{"compound": "Ba2HfO4", "space_group": "I4/mmm, #139", "method": "r2SCANh", "average volume per atom [Å³ per atom]": 16.6}
{"compound": "PrRhGe", "space_group": "Pnma", "method": "r²SCAN", "average volume per atom [Å³ per atom]": 20.3}
{"compound": "VFe3Si2", "space_group": "C2/m, #12", "system": "NSP calculation", "method": "r²SCAN", "average volume per atom [Å³ per atom]": 10.6}
{"compound": "Li4Ni(AsO4)2", "space_group": "P21/c", "method": "r2SCAN+U", "average volume per atom [Å³ per atom]": 11.6}
{"compound": "alpha-calcium nitride", "method": "r²SCAN", "average volume per atom [Å³ per atom]": 18.5}
{"compound": "Ba3Ge2N2", "space_group": "P21/m, #11", "experimental value": "volume 25.83 Å³/atom (diffraction)", "method": "r²SCAN", "average volume per atom [Å³ per atom]": 26.0}
{"compound": "K2Ca2Ge2O7", "space_group": "P-31m, #162", "method": "r²SCAN", "average volume per atom [Å³ per atom]": 14.5}
{"compound": "CuPN2", "space_group": "I-42d", "method": "r²SCAN", "average volume per atom [Å³ per atom]": 9.6}